PET-OMat-S (machine-learned potential) gives cubic Au-Pb compound Au2Pb [Fd-3m] a formation enthalpy of -0.1 eV per atom. As measured, it has a formation enthalpy of -1.2 kJ/mol (MgCu2 type (C15), 298 K). DFT (PBE) predicts that monoclinic SiGeN2O [Cc] (uniaxially strained by -2% along [100]) has a computed minimum direct band gap of 3.813 eV. DFT (PBEsol) gives monoclinic lead nickel cobalt oxide PbNiCo2O4 [P2/m] a Ni-site bond length averaged over the 2 nearest neighbours of 1.999 Å. DFT (PBE) gives InSb [Pmmn] a unit cell dimension a of 5.583 Å, a unit-cell edge length b of 6.147 Å, a cell parameter along the c axis of 3.295 Å, a density ρ of 6.948 g/cm³, a mean NN distance of 3.074 Å and a minimum first-shell coordination distance d_min of Sb of 3.074 Å. Measurements on InSb (F-43m) find a density of 5.78 g/cm³ (300 K). PET-OMat-S (machine-learned potential) gives monoclinic Sr4SbNbS8 [C2/m] an arithmetic mean of the Voigt and Reuss shear moduli of 19.49 GPa and a VRH-averaged elastic modulus E of 51.62 GPa. HSE06@PBE predicts that WMoS4 [Pm] (+0.5% biaxial strain in the (001) plane) has a computed E_g of 1.3 eV. In the lab, unstrained WMoS4 (alloy, P63/mmc) shows a band gap of 1.4 eV (photoluminescence at ambient conditions). DFT-LDA predicts that tetragonal ordered RbCl0.8I0.2 [P4/mmm] (remark: doubtful: it includes the strain energy of another functional's geometry) has a formation enthalpy of -1.9 eV per atom. DFT (PBE) predicts that Au3In2Sn3 [Pm] (-1.2% biaxial strain in the (010) plane) (remark: doubtful) has a D(E) averaged from about 0.2 eV below to about 0.2 eV above E_F of 0.448 states/eV per atom.